Formula, Symmetry, System, Method, Remark, Result, observed
monoclinic MgCd3Se4, C2/m, uniaxial strain ∥ [100]: +1%, PBEsol, -, theoretical bandgap energy 0.00 eV, -
Pb2SnZnSe4, Pm, on the lattice of Pb2SnZnS4, HSE06, -, mean nearest-neighbour (NN) spacing 2.606 Å; average distance from the Se site to its first coordination shell 2.660 Å, -
orthorhombic LaPdPtGe2, F222, I-4m2-type ordering, r²SCAN+SOC, -, mean density of states in a window of roughly ±0.4 eV centred on E_F 0.580 states/eV per atom, -
tetragonal CrCo7, P4/mmm, -, PBEsol, doubtful, ρ_calc 9.328 g/cm3; mean nearest-neighbour (NN) spacing 2.442 Å; unit-cell edge length a 4.900 Å; c lattice constant 3.444 Å; average nearest-neighbor distance at the 12-coordinate Co site 2.445 Å, -
tetragonal K2ZrPoO6, P4/mmm, P4/mmm atomic arrangement with 33% mixed pairs, PET-MAD-S 1.6 (machine-learned potential), -, volume 14.4 Å^3/atom, -
P, R-3m, started as R-3m, r²SCAN+D4, -, volume 18.1 Å^3/atom, "P (Cmce): volume = 19.03 Å³/atom (293 K, diffraction)"
cubic Rb2AuRhF6, Fm-3m, -, PET-MAD-S 1.6+D3(BJ) (machine-learned potential), -, volume 16.7 Å^3/atom, -
α-SeO2, -, -, G0W0+BSE, -, exciton binding energy (lowest direct state) 0.973 eV; optical gap (lowest bright exciton) 4.826 eV; optical absorption threshold at 10 per micron 4.659 eV; optical reflectivity at a wavelength of 589 nm 13.06 %; index of refraction at 589 nm 2.131, refractive index = 1.76 (at 589 nm)
YSc4GaN6, P3m1, -, HSE06, -, single-crystal elastic constant C33 438.8 GPa; single-crystal elastic constant C44 115.3 GPa; Poisson's ratio (Voigt–Reuss–Hill average) 0.248; v_L (polycrystal) 8.628 km/s; S-wave velocity of the polycrystalline material 4.995 km/s; θ_D from elastic constants 731.6 K, -
CrCoAl, I4mm, -, PBEsol, -, θ_D from elastic constants 624.4 K, -
hexagonal PuS, P63/mmc, atoms initially in the NiAs-type arrangement, r2SCAN, -, mean density of states in a window of roughly ±0.2 eV centred on E_F 1.230 states/eV per atom; average electron speed at the Fermi level 1.057 10⁵ m/s; spin polarization near the Fermi level 86.64 %; max. atomic spin moment m_s 5.612 Bohr magnetons; total-energy difference E − E_Pm-3m 9.16 meV per atom, -
tetragonal Sr2NiO2ClI, I4mm, -, PET-OMat-S (machine-learned potential), doubtful: it relaxed to a cell whose proportions differ from the given one's by over 8%, bulk modulus K 31 GPa, -